Computed values

Hg2Zn2S3Se (Pmm2, #25), neutral point defect V_Se, cell size N_atoms = 32 by r²SCAN -> theoretical widest band gap in the vicinity of the Fermi level 1.357 eV, theoretical HOMO-LUMO energy gap ΔEHL 1.357 eV
Pt2Ti2GeSi (P-4m2, #115), neutral point defect Pt_Ge, (001)-oriented, in-plane biaxial strain of -0.75%, supercell size 48 atoms by GGA-PBEsol -> theoretical widest band gap in the vicinity of the Fermi level 0.432 eV, theoretical HOMO-LUMO energy gap ΔEHL 0.000 eV
Fe2CaSi4O12 (C2, #5) by r²SCAN (remark: not the ground state) -> theoretical widest band gap in the vicinity of the Fermi level 1.890 eV, theoretical HOMO-LUMO energy gap ΔEHL 1.890 eV
InGaY2N4 (P-42m) by LAK -> theoretical widest band gap in the vicinity of the Fermi level 1.108 eV, theoretical HOMO-LUMO energy gap ΔEHL 1.108 eV
Nb3TaAl4O16 (Immm, #71), neutral point defect V_Al (site 2 of 2), cell size N_atoms = 24 by LAK -> theoretical widest band gap in the vicinity of the Fermi level 1.943 eV, theoretical HOMO-LUMO energy gap ΔEHL 0.000 eV
Al2GaN3 (Cm, #8) by PBE0@PBE -> theoretical widest band gap in the vicinity of the Fermi level 5.324 eV, theoretical HOMO-LUMO energy gap ΔEHL 5.324 eV; vs experiment: Al2GaN3 (alloy, P63mc): band gap 4.87 eV (film, optical transmittance and reflectance)
Nb2Ta2Sr2Ba3O15 (P3m1, #156) by B3LYP -> theoretical widest band gap in the vicinity of the Fermi level 4.891 eV, theoretical HOMO-LUMO energy gap ΔEHL 4.891 eV
MoWSSe3 (P3m1, #156), neutral point defect V_S, cell size N_atoms = 24 by HSE06@PBE (remark: doubtful: the step to a band edge, which was taken from another method's bands, may not hold here) -> theoretical widest band gap in the vicinity of the Fermi level 0.924 eV, theoretical HOMO-LUMO energy gap ΔEHL 0.924 eV
kieserite-type MgH2SeO5, point defect In_Mg, 1 out of 4 by GGA-PBE -> theoretical widest band gap in the vicinity of the Fermi level 2.981 eV, theoretical HOMO-LUMO energy gap ΔEHL 0.000 eV
GeBi2Sb2Te7 (P3m1, #156) by HSE06@PBE -> theoretical widest band gap in the vicinity of the Fermi level 0.464 eV, theoretical HOMO-LUMO energy gap ΔEHL 0.464 eV
pyrite-type CdSe2 by GGA-PBEsol -> theoretical widest band gap in the vicinity of the Fermi level 0.554 eV, theoretical HOMO-LUMO energy gap ΔEHL 0.554 eV
SrBaF2I2 (Imma, #74) by LDA -> theoretical widest band gap in the vicinity of the Fermi level 3.931 eV, theoretical HOMO-LUMO energy gap ΔEHL 3.931 eV
Sr2CaO3 (P-3m1), under -2.4% of biaxial strain in the (0001) plane ({111} on the underlying cubic axes) by HSE -> theoretical widest band gap in the vicinity of the Fermi level 4.812 eV, theoretical HOMO-LUMO energy gap ΔEHL 4.812 eV
TaLiO3 (Cmcm, #63), point defect F_O (next to 2 Li and 1 Ta), 8.33% F-doped by GGA-PBEsol (remark: doubtful: the moment doesn't fit the electron count, so bands are partly filled on this k-mesh) -> theoretical widest band gap in the vicinity of the Fermi level 3.647 eV, theoretical HOMO-LUMO energy gap ΔEHL 0.000 eV; vs experiment: undoped TaLiO3 (R3c): band gap 4.8 eV
AlGa2InO6 (R3, #146) by HSE06@PBE -> theoretical widest band gap in the vicinity of the Fermi level 4.056 eV, theoretical HOMO-LUMO energy gap ΔEHL 4.056 eV
YScAlN3 (P3m1), C substituting for N (next to 3 Sc and 3 Y), 1 in 12 by mBJ -> theoretical widest band gap in the vicinity of the Fermi level 1.047 eV, theoretical HOMO-LUMO energy gap ΔEHL 0.000 eV
ordered SnS0.75Se1.25 (Cm, #8) by LDA -> theoretical widest band gap in the vicinity of the Fermi level 0.454 eV, theoretical HOMO-LUMO energy gap ΔEHL 0.454 eV
MoSSe (P3m1, #156), neutral point defect V_Se (site 3 of 4), cell size N_atoms = 36 by GFN1-xTB (tight binding) (remark: doubtful: it relaxed to a cell whose proportions differ from the given one's by over 8%) -> theoretical widest band gap in the vicinity of the Fermi level 0.617 eV, theoretical HOMO-LUMO energy gap ΔEHL 0.617 eV; vs experiment: MoSSe (P3m1): band gap 1.96 eV (film, 1 layer, 13 K, scanning tunnelling spectroscopy)
MoCaBa2O6 (I4/m, #87), neutral point defect V_O (6-fold site), cell size N_atoms = 30 by HSE -> theoretical widest band gap in the vicinity of the Fermi level 2.174 eV, theoretical HOMO-LUMO energy gap ΔEHL 0.000 eV, net spin magnetic moment per cell 2 μB, max. atomic spin moment ms 0.501 μB
CdSbS2Br (C2/m, #12) by r²SCAN -> theoretical widest band gap in the vicinity of the Fermi level 1.863 eV, theoretical HOMO-LUMO energy gap ΔEHL 1.863 eV
low quartz (SiO2), point defect H_O, 1 out of 18 by GGA-PBEsol -> theoretical widest band gap in the vicinity of the Fermi level 3.025 eV, theoretical HOMO-LUMO energy gap ΔEHL 1.274 eV; vs experiment: undoped SiO2 (quartz, P3121): band gap 9.0 eV (approximate)
rutile SnO2 (P42/mnm), neutral Sn vacancy, 24-atom cell by GGA-PBEsol -> theoretical widest band gap in the vicinity of the Fermi level 1.131 eV, theoretical HOMO-LUMO energy gap ΔEHL 0.000 eV; vs experiment: undoped SnO2 (rutile, P42/mnm): band gap 3.6 eV (single crystal)
SnTiBa2O6 (Amm2, #38) by MS2 -> theoretical widest band gap in the vicinity of the Fermi level 2.567 eV, theoretical HOMO-LUMO energy gap ΔEHL 2.567 eV
Na2BaS2 (P-3m1, #164), point defect P_S, 1 out of 12 by GGA-PBE -> theoretical widest band gap in the vicinity of the Fermi level 2.342 eV, theoretical HOMO-LUMO energy gap ΔEHL 0.000 eV
Mg2GeO4 (Imma, #74), neutral point defect V_O (site 4 of 4), cell size N_atoms = 28 by GGA-PBEsol -> theoretical widest band gap in the vicinity of the Fermi level 2.376 eV, theoretical HOMO-LUMO energy gap ΔEHL 2.376 eV; vs experiment: Mg2GeO4 (spinel, Fd-3m): optical gap 5.1 eV (film, spectroscopic ellipsometry)
Mg4SSe2Te (Cm) by r²SCAN -> theoretical widest band gap in the vicinity of the Fermi level 2.618 eV, theoretical HOMO-LUMO energy gap ΔEHL 2.618 eV
HgCd2S2Se (P3m1, #156), neutral point defect Hg_Se, 24-atom supercell, +1.6% in-plane biaxial strain, (0001)-oriented in the ordered crystal's frame by vdW-DF-cx -> theoretical widest band gap in the vicinity of the Fermi level 0.945 eV, theoretical HOMO-LUMO energy gap ΔEHL 0.131 eV
W3MoS8 (P-6m2), neutral Mo-on-W antisite (site 2 of 2), 48-atom cell by r2SCAN+D3(BJ) -> theoretical widest band gap in the vicinity of the Fermi level 0.950 eV, theoretical HOMO-LUMO energy gap ΔEHL 0.950 eV; vs experiment: Mo0.25W0.75S2 (alloy, P63/mmc): optical gap 1.9 eV (1 layer, reflectance contrast at room temperature)
zinc-blende SiGe (F-43m) by HSE06@PBE -> theoretical widest band gap in the vicinity of the Fermi level 1.109 eV, theoretical HOMO-LUMO energy gap ΔEHL 1.109 eV; vs experiment: Si0.5Ge0.5 (alloy, amorphous): optical gap 1.45 eV (film, hydrogenated a-Si,Ge:H, about 50 at.% Ge, glow discharge, Tauc plot)
Sn2HfS5Se (P3m1, #156), neutral point defect Hf_Sn (next to 6 S), cell size N_atoms = 36 by HSE06@PBE -> theoretical widest band gap in the vicinity of the Fermi level 1.016 eV, theoretical HOMO-LUMO energy gap ΔEHL 1.016 eV
MgZnO2 (P3m1), F substituting for O (next to 1 Mg and 3 Zn), 5.56% F by LDA -> theoretical widest band gap in the vicinity of the Fermi level 1.592 eV, theoretical HOMO-LUMO energy gap ΔEHL 0.000 eV; vs experiment: Mg0.5Zn0.5O (alloy): band gap 4.5 eV (film, metastable solid solution)
ordered Ge0.75Si0.25 (P-1, #2) by optB88-vdW -> theoretical widest band gap in the vicinity of the Fermi level 0.369 eV, theoretical HOMO-LUMO energy gap ΔEHL 0.369 eV